{"compound": "gamma′-Fe3PtN", "method": "r2SCAN", "energy of formation [eV/atom]": -0.22}
{"compound": "Ba3Ge4P6", "space_group": "P2_1/m", "method": "r2SCAN", "energy of formation [eV/atom]": -0.70}
{"compound": "ZrS3", "space_group": "P21/m", "expt.": "formation enthalpy -619.8 kJ/mol (powder, assessed value from Chemical Thermodynamics of Zirconium)", "method": "r²SCAN+U+rVV10", "energy of formation [eV/atom]": -1.44}
{"compound": "LiSn(PO4)(OH)", "space_group": "P-1", "method": "r2SCAN", "energy of formation [eV/atom]": -1.98}